GGA-PBEsol run on TiSrSb in I4/mmm, (110) in-plane biaxial strain of -0.5% finished: calculated E_gap = 0.00 eV
TM run on RhZr3 in Pm-3n finished: calculated E_gap = 0.00 eV [measured: RhZr3 (phase not stated): band gap 0 eV (a metal, no gap)]
HSE run on Ta2Nb2AsBi3 in Pmm2 finished: calculated E_gap = 0.00 eV
HSE run on ZrSe2 in P2_1/m finished: calculated E_gap = 1.29 eV [measured: ZrSe2 (C6 (CdI2 type), P-3m1): optical gap 1.2 eV (298 K)]
HSE run on CdIrCa2C in P4/mmm finished: calculated E_gap = 0.00 eV
HSE run on ordered Sc0.25Al0.75N in Amm2, at a pressure of 5 GPa finished: calculated E_gap = 4.12 eV
HSE run on AgRu2 in I4/mcm finished: calculated E_gap = 0.00 eV
HSE run on Ga4In2PAs5 in Pmm2 finished: calculated E_gap = 1.01 eV
BEEF-vdW run on OsBaO3 in Pm-3m, at a pressure of 16 GPa finished: calculated E_gap = 0.00 eV [measured: OsBaO3 (Pm-3m) at ambient pressure: band gap 0 eV (a metal, no gap)]
GGA-PBEsol run on Ir2AgAuSn8 in I4/mmm, +6.75% shear strain between [001] and [100] finished: calculated E_gap = 0.00 eV
HSE12s run on Cr3N in P6_322, (0001) in-plane biaxial strain of -3% finished: calculated E_gap = 0.00 eV
HSE run on NiPtGe2 in Pmc2_1 finished: calculated E_gap = 0.00 eV
GFN1-xTB (tight binding) run on Ge8SiC in Imm2, (001) biaxial strain, ε_∥ = -3.6%, ε_⊥ = 0 finished: calculated E_gap = 0.00 eV
r2SCAN0 run on Ga4As3Sb in P-4m2 finished: calculated E_gap = 1.88 eV [measured: GaAs0.75Sb0.25 (alloy, F-43m): band gap 1.08 eV (film, 300 K, photoemission)]
r²SCAN run on LiLa5S8 in I-4 finished: calculated E_gap = 2.25 eV
HSE run on NiIrCo2 in F222 finished: calculated E_gap = 0.00 eV
DSH run on Bi2RbAgS4 in C2 finished: calculated E_gap = 2.33 eV
HSE run on Zn3HgMg2Te6 in P3m1 finished: calculated E_gap = 1.42 eV
r²SCAN run on Mg2HgZn2Se5 in R3m, +3% uniaxial strain along [11-20] finished: calculated E_gap = 0.94 eV
MGGAC run on TiPbF6 in Fm-3m, +3% strain along [001], no Poisson relaxation finished: calculated E_gap = 4.32 eV
r2SCAN+D3(BJ) run on LuHBrI in P6_3mc finished: calculated E_gap = 3.55 eV
HSE run on W5TiSb2 in P-4m2 finished: calculated E_gap = 0.00 eV
optB88-vdW run on NaLi5TePo2 in Imm2 (remark: doubtful: the cell isn't fully relaxed) finished: calculated E_gap = 2.12 eV
BEEF-vdW run on Ga3In2BAs6 in Pmm2 (remark: doubtful: the gap is so narrow that the bands may be crossed or inverted) finished: calculated E_gap = 0.03 eV